ordered Cd0.5Zn0.5Si0.5Ge0.5As2 (space group I-4); PET-MAD-S 1.6+D3(BJ) (machine-learned potential); volume per atom 22.9 A^3/atom
ordered Ba0.5Sr0.5NiO3 (space group P-6m2); PET-OMAD-S (machine-learned potential); volume per atom 12.4 A^3/atom
Nb3Se2 (space group Fmmm); rev-vdW-DF2; volume per atom 19.4 A^3/atom
rhombohedral Bi (space group R-3m); r²SCAN; volume per atom 36.8 A^3/atom [expt.: volume = 35.38 Å³/atom (diffraction)]
ordered Mg0.25Zn0.75CN2 (space group C2); HSE06; volume per atom 13.6 A^3/atom
ScTiCo2 (space group P4/mmm); r²SCAN (remark: doubtful); volume per atom 14.4 A^3/atom
ZrPt2S6 (space group C2/m); SevenNet-l3i5+D3(BJ) (machine-learned potential); volume per atom 18.9 A^3/atom
Sc2TlInSe4 (space group P2/m); HSE06; volume per atom 25.9 A^3/atom